With DFT-PBEsol, we obtain for Zn4MgO5 in I-4m2 (+1% isotropic strain within the (110) plane) a volume per atom of 11.9 Å3/atom.
When WB (I41/amd) is measured, the volume is 10.27 Å³/atom (diffraction). Calculations on tetragonal WB with PET-OMAD-S (machine-learned potential) yield a volume per atom of 10.3 Å3/atom.
With DFT (r2SCAN), we obtain for Pt2W3Si4 in C2/m a volume per atom of 14.4 Å3/atom.
Calculations on SnTiS4 in P-3m1 with PBE+D3(BJ) yield a volume per atom of 20.4 Å3/atom.
Calculations on MoWO4 in P2/c with DFT-PBE yield a volume per atom of 11.1 Å3/atom.
Calculations on SnGe5Se2Te4 in Cm (+1% uniaxial strain along [001]) with PET-OMat-S (machine-learned potential) yield a volume per atom of 28.0 Å3/atom.
With DFT-PBE, we obtain for Sn2GeTe3 in P-3m1 a volume per atom of 30.7 Å3/atom.
With DFT-PBE, we obtain for ZrHf2GeO8 in P-4m2 (at 1.5 GPa) a volume per atom of 11.1 Å3/atom.
Calculations on NiPtGeSi in Pm (at 5 GPa) with SCAN yield a volume per atom of 13.5 Å3/atom.
Calculations on Zn2SeS in P63mc with MS2 yield a volume per atom of 21.0 Å3/atom.
With DFT-PBE, we obtain for Bi2NdLa in R-3m a volume per atom of 36.2 Å3/atom.
In the lab, HfSiO4 (I41/amd) shows a volume of 10.73 Å³/atom (diffraction). With DFT (r2SCAN), we obtain for HfSiO4 in P-3m1 a volume per atom of 22.1 Å3/atom.
Experiment gives WN (P-6m2) a volume of 10.23 Å³/atom (diffraction). With rev-vdW-DF2, we obtain for WN in I4/mmm a volume per atom of 11.8 Å3/atom.
With DFT-PBE, we obtain for GaNi2Co6Lu3 in P6_3/mmc a volume per atom of 14.3 Å3/atom.
In the lab, GeSe (Pnma) shows a volume of 22.91 Å³/atom (diffraction). Calculations on cubic GeSe with SevenNet-0 (machine-learned potential) yield a volume per atom of 23.2 Å3/atom.
With PET-OMat-S (machine-learned potential), we obtain for IrNi2GeSi2 in Pm a volume per atom of 13.0 Å3/atom.
Experiment gives NiCO3 (R-3c) a volume of 9.05 Å³/atom (diffraction). With SevenNet-l3i5 (machine-learned potential), we obtain for NiCO3 in R-3c a volume per atom of 9.3 Å3/atom.
With SevenNet-0 (machine-learned potential), we obtain for CrCuTe2 in P-4m2 a volume per atom of 28.0 Å3/atom.
Calculations on Ti2PbBaO6 in Imm2 (-1.5% isotropic strain within the (001) plane) with DFT (r2SCAN) yield a volume per atom of 12.6 Å3/atom.
Calculations on ScCu2PS2 in I4/mmm with DFT-PBEsol yield a volume per atom of 17.7 Å3/atom.
Calculations on AlB3N4 in Pmm2 (at 2 GPa) with GFN1-xTB (tight binding) yield a volume per atom of 10.0 Å3/atom.
As measured, unstrained MgKH3 (Pm-3m) has a volume of 13.04 Å³/atom (diffraction). With DFT (r2SCAN), we obtain for perovskite MgKH3 (+1.5% isotropic strain within the (001) plane) a volume per atom of 12.9 Å3/atom.
With SevenNet-0 (machine-learned potential), we obtain for SnSi2O6 in C222 a volume per atom of 16.6 Å3/atom.
Calculations on CdMgNF in P3m1 with SevenNet-0 (machine-learned potential) yield a volume per atom of 15.8 Å3/atom.